Computed values

| Compound | Space group | Functional | Result | observed |
|---|---|---|---|---|
| tetragonal CrNbO4 | I41md | r2SCAN+U | density 5.30 g/cm³; E_compound − E_competing phases 8 meV/atom | - |
| cubic HfMo2O5 | Pm-3n | r²SCAN | density 7.81 g/cm³; E_compound − E_competing phases 165 meV/atom; cohesive energy of the solid 6.43 eV atom⁻¹; electronic DOS g(EF) 0.27 per eV per atom | - |
| monoclinic CuFeHf2O6 | P21/c | r2SCAN+U | average volume per atom 12 A^3/atom | - |
| rhombohedral CdSnMo2O6 | R3 | r2SCAN+U | density 6.87 g/cm³; E_compound − E_competing phases 51 meV/atom | - |
| orthorhombic Fe2Al5Ge3 | Pmma | r²SCAN | site magnetic moment (max.) 1.07 μB; magnetization 0.00 T; magnitude of the spin polarization at the Fermi level 8 %; energy by which FM order is favored over the best competing order -517 meV per magnetic atom | - |
| orthorhombic CaVO3 | Pnma | r2SCAN+U | density 4.28 g/cm³; E_compound − E_competing phases -2 meV/atom | density = 4.291 g/cm³ (perovskite type, X-ray cell volume) |
| orthorhombic LaVF7 | Pmmn | r2SCAN+U+rVV10 | site magnetic moment (max.) 0.76 μB; magnetization 0.00 T; energy by which FM order is favored over the best competing order -11 meV per magnetic atom | - |
| rhombohedral TiW6Fe | R-3m | r²SCAN | ΔEf 0.0 eV atom⁻¹ | - |
| monoclinic SrY3HfN5 | C2/m | r²SCAN | ΔEf -1.8 eV atom⁻¹ | - |
| orthorhombic Ti2SnO6 | Pbcn | r2SCAN+rVV10 | ΔEf -2.9 eV atom⁻¹ | - |
| monoclinic BaAuInO4 | C2/m | the learned potential PET-MAD, at its own relaxed structure and not DFT's | equilibrium volume predicted by a machine-learned interatomic potential 19.10 A^3/atom; E_f (MLIP energies, MLIP-relaxed geometries) -1.630 eV atom⁻¹; energy relative to competing phases from a machine-learning potential at its own optimized geometries 71 meV/atom | - |
| tetragonal SiS2 | I-42d | vdW-DF-cx | average volume per atom 21 A^3/atom | volume = 21.34 Å³/atom (diffraction) |
| tetragonal Ti4CrFeC4H2 (001) | P4mm | PBEsol | surface energy σ 2.4 J/m² | - |
| triclinic C14H6N6Se | P1 | HSE06 | theoretical bandgap 1.2 eV | - |
| rutile-type ZrO2 | P42/mnm | r²SCAN | energy of the fluorite polymorph relative to this structure -6 meV/atom | - |
| orthorhombic ErFe4Si2 (010) | Pnnm | r²SCAN | surface energy σ 2.1 J/m² | - |